Simulation summary

crystal	space group	case	functional	remark	result	experiment
In5AgS4Se4	P-42m, No. 111	-	PET-OMat-S (machine-learned potential)	-	bulk modulus 26 GPa	-
rutile GeO2	P4_2/mnm, No. 136	-2% strain applied along the [001] axis	r²SCAN	-	theoretical band gap 2.63 eV	unstrained GeO2 (rutile, P42/mnm): band gap = 4.68 eV (10 K, optical absorption)
AlGaMgSe2Te2	P1, No. 1	-	SevenNet-0 (machine-learned potential)	-	energy of formation -0.73 eV/atom	-
ZnSe	P3m1	+3% biaxial strain in the (0001) plane	PBEsol	-	volume 23.3 Å³/atom	unstrained ZnSe (F-43m): volume = 22.76 Å³/atom (diffraction)
Bi2ScNaO6	R3, No. 146	(0001)-plane biaxial strain: -1.5%	r²SCAN	-	theoretical smallest direct gap 1.250 eV	-
In3Cu3Au2AgY3	Imm2, No. 44	-	HSE06	-	energy of formation -0.53 eV/atom	-
VMo2TiSi4	Pmm2, No. 25	-	AM05	-	density of states within about 0.2 eV of the Fermi level 0.567 states/eV per atom	-
MoReS3Te	P3m1, No. 156	-	r²SCAN+D3(BJ)	-	lattice constant a 3.199 Å; lattice constant c 12.96 Å; density 7.317 g/cm³; mean distance to the nearest neighbour 2.450 Å; shortest distance from Re to its first shell of neighbours 2.347 Å; longest distance from Re to its first shell of neighbours 2.347 Å	-
TiRu2Ge	Fm-3m	+5.4% shear strain between [110] and [001]	HSE06	doubtful	theoretical smallest direct gap 0.634 eV	-
Au2BaBP	I4mm, No. 107	-	OFR2	-	density of states within about 0.2 eV of the Fermi level 0.299 states/eV per atom	-
orthorhombic CaTiO3	Pnma	-	PET-MAD-S 1.6 (machine-learned potential)	-	volume 11.1 Å³/atom	volume = 11.17 Å³/atom (diffraction)
B19 PtNb	-	+3.6% shear deformation between [010] and [001]	HSE06	-	theoretical band gap 0.00 eV	unstrained PtNb (phase not stated): band gap = 0 eV (a metal, no gap)
AlSb	-	(111)-plane biaxial strain: -1%	PBEsol+SOC	-	volume 28.9 Å³/atom	unstrained AlSb (F-43m): volume = 28.86 Å³/atom (diffraction)
orthorhombic SnCd2O4	-	(100)-plane biaxial strain: +2.4%	PBEsol	-	lowest optical phonon at the zone centre (negative if imaginary) 65.59 cm⁻¹	-
Al5P3Sb2	R3m	-	PET-OMat-S (machine-learned potential)	without LO-TO splitting	top optical phonon 428 cm-1	-
Ni2AgSb	Fm-3m	on the lattice of Ni2CuSb	BEEF-vdW	without LO-TO splitting	top optical phonon 230 cm-1	-
SnHfTe4	P3m1, No. 156	-	HSE06+D3(BJ)	-	volume 29.5 Å³/atom	-
ordered Ga0.5Al0.5As	P3m1, No. 156	(0001)-plane biaxial strain: +1.5%	LDA	-	energy relative to the unstrained cell 4.880 meV/atom; mean in-plane stress, positive in tension 2.444 GPa	-
NbNaCs2Se4	I-42m, No. 121	-	HSE06	-	theoretical smallest direct gap 2.616 eV	-
TlAg2NaCl6	R3, No. 146	-	vdW-DF3-opt2	-	energy of formation -0.95 eV/atom	-
Au4SnSb	P4mm	-	PBEsol	without LO-TO splitting	top optical phonon 132 cm-1	-
Ga6InN7	R3m, No. 160	-	PET-OMAD-S (machine-learned potential)	-	energy of formation -0.49 eV/atom	-
Na4Au2PBi	Amm2, No. 38	-	PBEsol	without LO-TO splitting	top optical phonon 315 cm-1	-
BiSrBS4	C2/m, No. 12	-	PBEsol	-	hole mass (harmonic mean over directions) 0.579 m_e	-